First-principles data

With r2SCAN, we obtain for Rh$_{2}$Cu$_{3}$ (R$\bar{3}$m, No. 166) a density of 9.823 g/cm³, a mean distance to the nearest neighbour of 2.444 Å, a lattice constant a of 4.720 Å, a lattice constant c of 10.42 Å and a mean distance from the Rh site to its 13 nearest neighbours of 2.696 Å.

Calculations on Al$_{3}$GaN$_{2}$AsSb (Pmm2, No. 25) with SCAN (remark: doubtful: it includes the strain energy of another functional's geometry) yield a formation energy of -0.54 eV/atom.

With PBEsol, we obtain for In$_{3}$GaAlP$_{5}$ (R3m, No. 160) a hole mass (harmonic mean over directions) of 0.198 m_e, a shear modulus (Hill average) of 37.13 GPa, a Young's modulus (Hill average) of 95.23 GPa, an elastic constant C11 of 127.8 GPa and an elastic constant C12 of 47.07 GPa.

With WC, we obtain for Ti3Mo3IrCu (R3) a computed band gap of 0.00 eV.

With PET-OMat-S (machine-learned potential), we obtain for Lu$_{2}$Ni$_{2}$Te (P$\bar{6}$m2, No. 187) a formation energy of -0.80 eV/atom.

With N12, we obtain for YTlSSe (P$\bar{6}$m2, No. 187) (-1.2% [0001] uniaxial strain) a mean electronic relative permittivity of 7.454, a long-wavelength refractive index (mean over directions) of 2.730 and a birefringence (extraordinary less ordinary index) of 0.100.

With r2SCAN, we obtain for GaBN$_{2}$ (Cm, No. 8) a mean distance from Ga to its 4 nearest neighbours of 1.892 Å and a mean distance from B to its 4 nearest neighbours of 1.660 Å.

With r2SCAN, we obtain for AlB2-type HfB2 (P6/mmm) (+3% uniaxial strain along [11-20]) a density of states within about 0.2 eV of the Fermi level of 0.096 states/eV per atom, an energy relative to the unstrained cell of 15.38 meV/atom and a uniaxial stress, positive in tension of 16.16 GPa.

Calculations on D03 Cu$_{3}$Al ((111) in-plane biaxial strain of -1%) with r2SCAN yield a volume of 11.9 Å³/atom.

With r2SCAN+SOC, we obtain for TaRuRhAl (I$\bar{4}$m2, No. 119) a volume of 14.7 Å³/atom.

Measurements on LiIrGa2 (Fm-3m) find a band gap of 0 eV (a metal, no gap). Calculations on full-Heusler LiIrGa$_{2}$ with MS2 yield a computed band gap of 0.00 eV.

Calculations on LiBaSH (P4/nmm) with PBEsol yield a computed band gap of 2.01 eV.

Calculations on SrH$_{2}$CdO$_{2}$Cl$_{2}$ (P3m1, No. 156) with AFQMC yield a cohesive energy of 3.729 eV/atom.

With PBEsol, we obtain for Pt$_{2}$AuCu (P4/mmm, No. 123) an elastic Debye temperature of 224.6 K.

In the lab, Ca3Al2O6 (Pa-3) shows a static permittivity of 14.5 (ceramic, microwave frequency, sintered at 1425 C). Calculations on Ca$_{3}$Al$_{2}$O$_{6}$ (I4/mmm, No. 139) with r2SCAN yield a static dielectric constant of 15.5.

Calculations on Cd$_{4}$SSe$_{3}$ (Pm, No. 6) ((001) in-plane biaxial strain of -0.8%) with Stillinger-Weber (force field) yield an energy relative to the unstrained cell of 1.194 meV/atom and a mean in-plane stress, positive in tension of -0.918 GPa.

Calculations on Be$_{2}$SiCN$_{4}$ (I2$_{1}$2$_{1}$2$_{1}$, No. 24) with r2SCAN yield an electron effective mass of 0.81 m_e.

Calculations on Fe$_{5}$Sn (P$\bar{3}$m1, No. 164) with WC yield a density of states within about 0.2 eV of the Fermi level of 0.779 states/eV per atom, a spin polarisation near the Fermi level of -28.07 % and a largest spin moment on one atom of 2.513 μB.

With PET-OMat-S (machine-learned potential), we obtain for Pb$_{2}$CdSeTe$_{2}$ (Imm2, No. 44) (remark: without LO-TO splitting) a highest zone-center phonon of 114 cm-1.

Calculations on InSiTe$_{3}$ (C2/m, No. 12) with DSH yield a computed smallest direct gap of 1.351 eV.

Experiment gives unstrained SiC (R3m) a volume of 10.33 Å³/atom (diffraction). With r2SCAN, we obtain for SiC (P3m1, No. 156) (+1.5% [11$\bar{2}$0] uniaxial strain) a volume of 10.4 Å³/atom.

Calculations on SrPdAs (P6$_{3}$/mmc, No. 194) (in the SrPdP lattice) with HSE03+SOC yield a density of states within about 0.2 eV of the Fermi level of 0.393 states/eV per atom.

With r2SCAN, we obtain for ZnTlAlSeTe$_{3}$ (P1, No. 1) (remark: without LO-TO splitting) a highest zone-center phonon of 332 cm-1.

Calculations on CsKS (R$\bar{3}$m, No. 166) with PBEsol+D3(BJ) yield an electron effective mass of 0.35 m_e.